Within PBE0, Mn3CrO6 (Ia-3) is found to have a formation energy of -2.05 eV atom⁻¹. AgBi3Te4Br2 (C2/m) was studied in r2SCAN+rVV10, where its formation energy equals -0.35 eV atom⁻¹. Within DFT-r2SCAN, EuMg2F6 (Fm-3m) is found to have a theoretical band gap E_g of 1.96 eV. HP-RbB3O5 was studied in r2SCAN+rVV10, where its theoretical minimum direct band gap equals 6.63 eV. Within r2SCAN+rVV10, Al3RhO6 (P-1) (no spin) is found to have a formation energy of -2.71 eV atom⁻¹. Pb2GaTaO6 (#225) was studied in DFT-r2SCAN, where its total magnetic moment per atom equals 0.00 μB/atom. Within G0W0 from r2SCAN, vacancy-ordered double perovskite Cs2HfCl6 (start: r²SCAN) is found to have a lowest direct QP gap from one-shot GW starting from r2SCAN of 7.16 eV and a minimum direct gap minus fundamental gap from G0W0 on top of r2SCAN of 0.00 eV. Experiment gives it an optical gap of 5.6 eV (powder, photoluminescence excitation maximum of the intrinsic 375 nm emission). KUN2 (#166) was studied in DFT-r2SCAN, where its total magnetic moment per atom equals 0.00 μB/atom.